DFT results

## orthorhombic CdK2O2 (No. 72)
r²SCAN results
formation energy: -1.27 eV/atom

## Tl2SrO2F4 (Ccce)
r²SCAN results
calculated band gap: 0.62 eV

## K2CuO3 (Immm)
r²SCAN results
remark: the magnetic order is undecided
largest atomic moment: 0.38 μB
magnetisation: 0.12 T
lead of parallel spins over the best other order: 0.0 meV per magnetic atom

## MgGa4 (I4/m)
GGA-PBE results
formation energy: -0.06 eV/atom

## Hg2AuSe2F (C2/m)
r²SCAN+D4 results
magnetic moment: 0.00 μB/atom

## monoclinic I6RaSi (No. 15)
HSE results
calculated band gap: 1.43 eV

## orthorhombic AuBrTe2 (No. 63)
r²SCAN+rVV10 results
density: 7.77 g/cm³
cohesive energy: 2.80 eV/atom
states at Fermi level: 0.08 per eV per atom

## tetragonal K5O3Rb (No. 129)
GGA-PBEsol results
formation energy: -1.04 eV/atom

## NaMgMn(PO4)2 (Cm), element: Na
r²SCAN+U results
calculated band gap with all the Na removed: 1.45 eV

## trigonal As6K5Ni2Sn6 (No. 156)
r²SCAN results
density: 4.66 g/cm³
cohesive energy: 3.06 eV/atom
states at Fermi level: 0.177 per eV per atom

## cubic Br6LiRb2Rh (No. 225)
GGA-PBEsol results
calculated band gap: 0.79 eV

## tetragonal Be2Mn2P3Rb (No. 99)
r²SCAN+rVV10 results
volume: 18.1 Å³/atom

## triclinic Al2Li3O12P3 (No. 1)
HSE results
calculated least direct gap: 7.19 eV

## orthorhombic PdPt2Sn3Ti3 (No. 44)
HSE results
calculated band gap: 1.08 eV

## rhombohedral Ag2Br6Re (No. 148)
r²SCAN+rVV10 results
density: 6.17 g/cm³
energy above competing phases: 7 meV/atom
cohesive energy: 3.00 eV/atom

## orthorhombic FLuS (No. 62)
GGA-PBE results
volume: 19.0 Å³/atom
observed: FLuS (R-3m): volume 18.72 Å³/atom (diffraction)